Computed values

GaBP2 in P-4m2; r2SCAN+D3(BJ); hole mass (harmonic mean over directions) 0.244 m_e
AgBiS2 in R-3m; GGA-PBE; hole mass (harmonic mean over directions) 0.261 m_e
In₂AlP₃ in Imm2, orthorhombic; DFT-LDA; hole mass (harmonic mean over directions) 0.221 m_e
NaInO2 in R-3m; GGA-PBEsol (remark: doubtful); hole mass (harmonic mean over directions) 1.796 m_e
Ca₂MoWO₈ in I4̄, tetragonal; GGA-PBE; hole mass (harmonic mean over directions) 2.275 m_e; shear modulus (Hill average) 33.29 GPa; Young's modulus (Hill average) 86.68 GPa; highest zone-centre vibration of the computed cell 895.3 cm⁻¹; energy of mixing from CaMoO4 and CaWO4 in the I41/a structure 0.149 meV/atom; Poisson's ratio (Hill average) 0.302
InAl₂Sb₂As in I4̄m2, tetragonal; GGA-PBEsol; hole mass (harmonic mean over directions) 0.092 m_e; shear modulus (Hill average) 27.39 GPa; Young's modulus (Hill average) 70.40 GPa; elastic constant C11 97.76 GPa; elastic constant C12 25.59 GPa
rhombohedral perovskite potassium niobate; r2SCAN+rVV10 (remark: doubtful); hole mass (harmonic mean over directions) 1.670 m_e
defect chalcopyrite mercury gallium selenide in I4̄, tetragonal; DFT-LDA; hole mass (harmonic mean over directions) 0.194 m_e
Al2PAs in P3m1, +1.2% biaxial strain in the (11-20) plane; GGA-PBEsol; hole mass (harmonic mean over directions) 0.316 m_e; energy relative to the unstrained cell 2.970 meV/atom; mean in-plane stress, positive in tension 1.871 GPa
cubic perovskite cesium calcium bromide in Pm3̄m, cubic; GGA-PBEsol (remark: doubtful); hole mass (harmonic mean over directions) 1.277 m_e
CaF2 in Fm-3m, +2% biaxial strain in the (111) plane; DFT-LDA; hole mass (harmonic mean over directions) 1.945 m_e
GaAlP2 in P-4m2, +1.2% biaxial strain in the (110) plane; GGA-PBEsol; hole mass (harmonic mean over directions) 0.261 m_e; shear modulus (Hill average) 48.83 GPa; Young's modulus (Hill average) 122.2 GPa; energy relative to the unstrained cell 2.159 meV/atom; Poisson's ratio (Hill average) 0.252
ZrSiC2 in R3m, +2.25% uniaxial strain along [0001], other dimensions held; GGA-PBE; hole mass (harmonic mean over directions) 0.760 m_e
GaBNP in P3m1, trigonal; GGA-PBE; hole mass (harmonic mean over directions) 0.385 m_e
B1 lead selenide, +3.6% strain along the [001] axis, no transverse cell relaxation; r2SCAN meta-GGA; hole mass (harmonic mean over directions) 0.144 m_e; energy relative to the unstrained cell 12.98 meV/atom; uniaxial stress, positive in tension 3.657 GPa; vs experiment: unstrained PbSe (Fm-3m): hole mass = 0.34 m_e (300 K)
delafossite copper aluminum oxide in R3̄m, rhombohedral; GGA-PBEsol (remark: doubtful); hole mass (harmonic mean over directions) 2.012 m_e; vs experiment: hole mass = 0.6 m_e (delafossite 3R, single crystal, in the basal plane, 300 K, ARPES)
aluminum arsenide, under biaxial strain of +1.6% in the (111) plane, other dimensions fixed; r2SCAN meta-GGA; hole mass (harmonic mean over directions) 0.260 m_e; energy relative to the unstrained cell 6.741 meV/atom; mean in-plane stress, positive in tension 2.863 GPa
HfSiC₂ in R3m, rhombohedral; GGA-PBEsol (remark: doubtful); hole mass (harmonic mean over directions) 1.256 m_e
lithium antimonide in Fm3̄m, cubic, uniaxial strain ∥ [110]: -0.8%; PBEsol+D3; hole mass (harmonic mean over directions) 0.271 m_e; energy relative to the unstrained cell 0.241 meV/atom; uniaxial stress, positive in tension -0.609 GPa
ScAl2N3 in P3m1, +1% uniaxial strain along [0001]; GGA-PBEsol (remark: doubtful); hole mass (harmonic mean over directions) 1.720 m_e
BaCu₂Se₂ in I4/mmm, tetragonal; GGA-PBEsol (remark: doubtful: the gap is so narrow that the bands may be inverted); hole mass (harmonic mean over directions) 0.322 m_e
RbBiS₂ in R3̄m, rhombohedral; DFT-LDA; hole mass (harmonic mean over directions) 0.753 m_e
AlScIn₂N₄ in R3m, rhombohedral; GGA-PBEsol (remark: doubtful); hole mass (harmonic mean over directions) 0.604 m_e
calcium oxide; DFT-LDA; hole mass (harmonic mean over directions) 0.815 m_e